B4As3P (space group P-43m) by HSE06 => theoretical electronic band gap 1.86 eV
NaSbO2 (space group C2/c) by r²SCAN => theoretical electronic band gap 1.72 eV
NbPt2S2Se4 (space group P3m1) by LDA (remark: doubtful: it relaxed to a cell whose proportions differ from the given one's by over 8%) => theoretical electronic band gap 0.00 eV
In2STe2 (space group I41md) by HSE06 => theoretical electronic band gap 1.86 eV
LaInSi2 (space group P-3m1) by SCAN+rVV10 => theoretical electronic band gap 0.00 eV
Sr2CuO3 (space group Immm), -1% strain applied along the [001] axis by HSE06 => theoretical electronic band gap 0.00 eV [measured: unstrained Sr2CuO3 (Immm): optical gap = 1.5 eV (roughly, the absorption edge, at an unstated temperature)]
In3Al2GaSb6 (space group P31m), +0.75% (0001) biaxial strain by HSE06 => theoretical electronic band gap 0.71 eV
Co2Si (space group Fm-3m), -1% biaxial strain in the (001) plane by HSE06 => theoretical electronic band gap 0.00 eV [measured: unstrained Co2Si (Pnma): band gap = 0 eV (metallic, no gap)]
wurtzite GaAs (space group P63mc), -3% (11-20) biaxial strain by HSE06 => theoretical electronic band gap 1.08 eV [measured: unstrained GaAs (phase not stated): band gap = 1.42 eV (298 K, direct, intrinsic)]
SrThF6 (space group Fm-3m) by HSE06 => theoretical electronic band gap 8.67 eV
Zr2TaIr (space group P42/mmc), constrained to the Ti2TaIr lattice by HSE06 => theoretical electronic band gap 0.00 eV
BaZrP2O8 (space group P-3m1) by AM05 => theoretical electronic band gap 4.01 eV